crystal & symmetry & case & theory & result & experiment \\
\hline
BaZrN$_{2}$ & P4/nmm & - & HSE06 & calculated direct gap E$_{g}$^dir 2.04 eV & smallest direct gap 1.99 eV (298 K, diffuse reflectance) \\
KSb(AsO$_{4}$)$_{2}$ & P$\bar{3}$m1 & - & PBE & magnetization M 0.00 μB per atom & - \\
SrMgP$_{2}$Se$_{6}$ & P$\bar{3}$1c & - & HSEsol & calculated VBM–CBM gap 3.18 eV & - \\
MnBe$_{5}$ & F$\bar{4}$3m & double counting: fixed, kelvin: 600 & PBEsol+DMFT at 600 K with a fixed double counting & magnetic-ion character at the poorer band edge in DMFT, set to 0 if gapless or if a wide band determines the gap 0.0 % & - \\
ordered Sr$_{0.5}$Ca$_{0.5}$NpO$_{4}$ & C2/m & - & r2SCAN & mass per unit volume 7.60 g/cm3; ΔE vs. competing phases 45 meV/atom; crystal binding energy relative to isolated atoms 6.16 eV per atom & - \\
PtAu$_{2}$Br$_{6}$ & C2/m & - & r2SCAN+rVV10 & magnetization M 0.00 μB per atom & - \\
LiFeCrF6 & P42nm & - & PBE & E$_{f}$ -2.49 eV per atom & - \\
RaCd$_{2}$As$_{2}$ & P6$_{3}$/mmc & - & HSE06 & magnetization M 0.00 μB per atom & - \\